Simulation summary

| Crystal | Space group | Case | Theory | Remark | Result | measured |
|---|---|---|---|---|---|---|
| MgZnSSe | Pmm2 | +1% (001) biaxial strain | LAK | - | theoretical bandgap 3.0 eV | - |
| PdPb2 | I4/mcm | same cell size and shape as PdIn2 | HSE06 hybrid DFT | - | minimum optical phonon frequency ω_min at the Γ point (imaginary modes negative) 65.38 cm⁻¹ | - |
| AgGaSnO4 | I-4 | - | r2SCAN meta-GGA | doubtful | static dielectric constant 8 | - |
| strontium indate | Pnma | -2% (010) biaxial strain | r2SCAN meta-GGA | - | volume per atom 13 Å^3/atom | unstrained SrIn2O4 (Pnma): volume 13.10 Å³/atom (diffraction) |
| cadmium telluride | - | - | AFQMC | - | K_0 47 GPa | bulk modulus 42.4 GPa |
| LiHf2Ti | P4/mmm | - | r2SCAN meta-GGA | - | electronic density of states near the Fermi level (within about 0.2 eV) 0.905 states/eV per atom; average band velocity magnitude at E_F 2.665 10⁵ m/s | - |
| HfPt5 | Cmmm | - | DFT (PBEsol) | - | electronic density of states near the Fermi level (within about 0.2 eV) 0.726 states/eV per atom; Voigt–Reuss–Hill shear modulus 96.76 GPa; Young's modulus E in the Hill approximation 258.3 GPa; Hill-averaged Poisson ratio 0.335; longitudinal wave speed c_L in a polycrystal 4.362 km/s; aggregate shear-wave velocity V_S 2.174 km/s | - |
| cadmium metasilicate | Ibam | same cell size and shape as ZnSiO3 | GW (G0W0@r²SCAN) | - | theoretical bandgap 4.7 eV | unstrained CdSiO3 (P21/c): band gap 5.1 eV (powder, 10 K, synchrotron UV-VUV luminescence excitation edge) |
| Sn4Ge3PbSi2 | R3m | - | PET-OMAD-S (machine-learned potential) | - | volume per atom 28 Å^3/atom | - |
| ScAlRu2 | Fm-3m | - | DFT (PBEsol) | - | K_0 183 GPa | - |
| CoPd3 | P4/mmm | +2% biaxial strain in (001), no Poisson relaxation | r2SCAN meta-GGA | doubtful | energy relative to the unstrained structure 15.30 meV per atom | - |
| magnesium orthosilicate | Cmc2_1 | -1.2% (001) biaxial strain | HSE06 hybrid DFT | - | theoretical E_g (direct) 6.887 eV | unstrained Mg2SiO4 (forsterite, Pnma): optical gap 7.5 eV (single crystal, onset of absorption, possibly excitonic, band gap may be higher, optical transmission) |
| Hf3NbC2Si2 | P3m1 | - | r2SCAN meta-GGA | - | volume per atom 15 Å^3/atom | - |
| aluminum phosphide | P4_2/mnm | -3% (100) biaxial strain | DFT (PBEsol) | - | minimum optical phonon frequency ω_min at the Γ point (imaginary modes negative) 57.51 cm⁻¹; one-third of the trace of the high-frequency dielectric tensor 8.336; directionally averaged long-wavelength refractive index 2.887 | unstrained AlP (F-43m): electronic permittivity 7.54, refractive index 2.97 (at the band-gap photon energy) |
| zinc sulfide | R3m | +3% (0001) biaxial strain | HSE06 hybrid DFT | without LO-TO splitting | highest-frequency Γ mode without LO–TO splitting 330 cm⁻¹ | unstrained ZnS (F-43m): highest zone-centre phonon 277.5 cm⁻¹ (16 K, Raman scattering) |
| Zr4FeNi | I422 | - | BLYP | - | theoretical bandgap 0.0 eV | - |
| ZnIrF6 | R-3 | - | DFT (PBEsol) | - | K_0 34 GPa | - |
| Y2ScInN4 | P4/mmm | -1% (001) biaxial strain | r2SCAN meta-GGA | - | minimum optical phonon frequency ω_min at the Γ point (imaginary modes negative) -170.1 cm⁻¹ | - |
| Al2Ti4O11 | P-1 | - | rVV10 | - | volume per atom 14 Å^3/atom | - |
| Nb4WMo3 | P4/mmm | - | WC | - | electronic density of states near the Fermi level (within about 0.2 eV) 0.645 states/eV per atom | - |
| InGaAl2P3As | Cm | - | DFT (PBEsol) | - | largest normal-mode wavenumber at the simulation cell's Brillouin-zone center 416.9 cm⁻¹; energy relative to the composition-weighted average of In2Al2P3As and Ga2Al2P3As in their Fmm2 forms -1.378 meV per atom | - |
| Ga2AlBSb4 | P3m1 | -1% (0001) biaxial strain | DFT (PBEsol) | - | minimum optical phonon frequency ω_min at the Γ point (imaginary modes negative) 34.67 cm⁻¹ | - |
| In2Al2P3As | R3m | - | CAM-B3LYP+SOC | - | theoretical bandgap 4.1 eV | - |
| Sr3Bi2O8 | R-3m | - | r2SCAN meta-GGA | - | ΔE_f -1.9 eV per atom | - |
| zircon (ZrSiO4) | - | -1% (110) biaxial strain | PET-OMat-S+D3(BJ) (machine-learned potential) | - | energy relative to the unstrained structure 2.168 meV per atom; mean in-plane stress σ_∥ (positive = tensile) -3.163 GPa | - |
| titanium aluminide | Fd-3m | - | DFT (PBEsol) | - | minimum optical phonon frequency ω_min at the Γ point (imaginary modes negative) 199.2 cm⁻¹ | - |
| BeHgGeS4 | I-4 | - | HSE06 hybrid DFT | - | theoretical bandgap 2.6 eV | - |
| Li2CdSiSe4 | I-4 | uniaxially strained by -1.6% along [100] | r2SCAN meta-GGA | - | energy relative to the unstrained structure 0.574 meV per atom; stress along the uniaxial loading direction (positive for tension) -0.467 GPa | - |
| PbGe2Si5 | Cm | - | HISS | - | volume per atom 22 Å^3/atom | - |
| Pb2CrO4 | I4/mmm | same cell size and shape as Ba2CrO4 | PBEsol+DMFT | - | largest paramagnetic-state d-shell local moment at long times 1.946 μ_B; largest instantaneous d-shell magnetic moment 2.365 μ_B; mass enhancement m*/m 3.565 | - |
| CoGe2 | I4/mcm | - | BLYP | doubtful: it includes the strain energy of another functional's geometry | ΔE_f 0.2 eV per atom | - |
| scheelite-type calcium tungstate | - | - | HSEsol | - | theoretical bandgap 5.7 eV | - |